Computed values

evGW0@r2SCAN predicts that Rb$_2$Bi$_2$O$_5$ [P1] (remark: doubtful: the cells may differ in a second way, such as a distortion that only some of them made, so their differences needn't come from the stated change) has a computed electronic band gap of 4.0 eV.
optB88-vdW predicts that HfGaAl [P4/nmm] has a computed electronic band gap of 0.0 eV.
vdW-DF-cx gives HfTa$_2$Rh$_3$Zn$_6$ [Cmm2] a computed electronic band gap of 0.0 eV.
WC predicts that the (11-20) surface of Hf2AsP [P63/mmc] (9.2 Å film) has a computed electronic band gap of 0.0 eV.
HSE06 gives the (110) surface of Sc$_2$AsSb [P4/mmm] (11.2 Å film) (remark: doubtful) a computed electronic band gap of 0.3 eV.
r²SCAN predicts that Ba$_2$Au [Fd-3m] has a computed electronic band gap of 0.0 eV.
HISS predicts that the (001) surface of FeTi$_2$O$_5$ [Cmcm] (20.0 Å film) has a computed electronic band gap of 3.0 eV.
HSE06 predicts that a (11-20) slab of Y$_2$PtTe (about 12 Å thick (on the ordered crystal's own axes), with Pd for the outermost Pt) has a computed electronic band gap of 0.0 eV.
LDA predicts that a free-standing 2D crystal of GeP [R-3m] (4 layers) has a computed electronic band gap of 0.0 eV. Experiment gives bulk GeP (C2/m) a band gap of 0.9 eV.
HSE06 gives KNaO [Cmmm] a computed electronic band gap of 2.0 eV.
HSE06 predicts that the (010) surface of Pb$_2$Cd$_2$S$_3$Te [Cm] (4.1 Å film) (remark: doubtful: the cells may differ in a second way, such as a distortion that only some of them made, so their differences needn't come from the stated change) has a computed electronic band gap of 3.2 eV.
HSE06 predicts that the (10-10) surface of Mg5Zn [R32] (6.2 Å film) has a computed electronic band gap of 0.0 eV.